Computed values

compound, space group, system, theory, remark, result, lab value
cubic ordered Mg0.75Hg0.25Te, "P-43m, No. 215", -, HSE06, -, calculated direct band gap 1.99 eV; calculated energy gap including spin-orbit interaction 1.70 eV, -
triclinic ordered SiTe0.25S0.75, "P-1, No. 2", -, HSE06, -, calculated direct band gap 0.65 eV, -
tetragonal Zr2CdAl(1 0 0), "P4/mmm, No. 123", -, r2SCAN, -, E_surf 1.57 J m-2, -
tetragonal SrCuSF, "P4/nmm, No. 129", -, HSE06, -, calculated band gap E_g 2.96 eV, band gap = 3.1 eV
tetragonal Zr3Ag4(1 1 0), "I4/mmm, No. 139", -, r2SCAN, -, WF 4.16 eV, -
In4TiO8, C2/m, (111) surface, r2SCAN, -, E_surf 1.05 J m-2, -
tetragonal Ag3Cd2In3Se8, "P-4, No. 81", -, r2SCAN+rVV10, -, calculated density 5.69 g/cm3; formation energy ΔE_cp relative to the most competing phases 2 meV atom⁻¹; cohesive energy (E_coh) 3.16 eV/atom, -
Cu2Al2TeSe3, C2, (101) surface, r2SCAN, -, E_surf 0.47 J m-2, -
Zr2Te, P63/mmc, (0001) surface, r2SCAN, -, WF 4.79 eV, -
empressite (AgTe), -, -, a search for surface states (r2SCAN+rVV10), "may differ on a face or cut of like energy; a narrow gap among heavy atoms, without spin-orbit coupling", calculated band gap narrowing due to unoccupied surface states 0.00 eV; calculated extension of filled surface states into the gap from the valence band edge 0.15 eV; calculated energy range of the band gap covered by surface states 0.15 eV, -
trigonal Mg2TiIr3, "P-3m1, No. 164", -, r2SCAN, -, compression modulus 194 GPa, -
triclinic Y16Mo15O48Te(1 -1 0), "P-1, No. 2", -, r2SCAN+U, -, E_surf 1.49 J m-2, -
monoclinic Gd12Nb3PO28, "C2/m, No. 12", -, r2SCAN, the magnetic order is undecided, maximum atomic magnetic moment μ_max 6.86 Bohr magnetons; magnetic polarization J 0.56 T; energy of the lowest non-ferromagnetic order relative to the ferromagnetic state -3 meV per magnetic atom, -
triclinic Hg7Cd16IrSe16S8, "P1, No. 1", -, r2SCAN+rVV10, -, formation energy from the elements -0.51 eV/atom, -
hexagonal Gd2Ni3Si(10-10), "P6_3/mmc, No. 194", -, r2SCAN, -, WF 2.85 eV, -
orthorhombic RhNb15N16, "Fmm2, No. 42", ISPIN = 1, r2SCAN, -, calculated density 8.34 g/cm3; cohesive energy (E_coh) 6.76 eV/atom; total density of states (TDOS) at E_F 0.227 per eV per atom, -
Ba2InO4, I4/mmm, -, r2SCAN+rVV10, -, compression modulus 102 GPa, -
monoclinic Mn5V4O12, "C2/c, No. 15", -, r2SCAN+U, -, compression modulus 168 GPa, -
spinel ZnGa2O4, "Fd-3m, No. 227", -, the Bethe-Salpeter equation (on r2SCAN's bands), -, BSE binding energy of the lowest singlet exciton 0.240 eV; energy of the first bright exciton relative to the lowest singlet exciton 0.000 meV; energy of the first non-dark singlet exciton relative to the lowest singlet 0.000 meV; total oscillator strength density of the lowest-lying bright exciton 1.57 per nm³; polarization-maximized oscillator strength of the lowest bright excitonic transition 1.6 per nm³; exciton singlet–triplet splitting 19.2 meV, -
BaAu2Bi4, P42/mnm, (110) surface, r2SCAN, -, OH adsorption energy using the regularized-restored SCAN (r²SCAN) functional -0.04 eV; OOH adsorption energy using the regularized-restored SCAN (r²SCAN) functional 3.11 eV; E_ads(OH) − E_ads(OOH) (r2SCAN) -3.151 eV, -
Zr15NbO32, P1, -, r2SCAN, -, compression modulus 199 GPa, -
monoclinic Ag2TiTe3, "C2/m, No. 12", -, r2SCAN+rVV10, -, modulus of rigidity 18 GPa; modulus of elasticity in tension 48 GPa, -
triclinic Sc2Si2O7, "P-1, No. 2", -, HSE06, -, calculated direct band gap 6.61 eV, -
tetragonal LiRhGe4(1 1 4), "I4/mcm, No. 140", -, r2SCAN+rVV10, -, WF 4.21 eV, -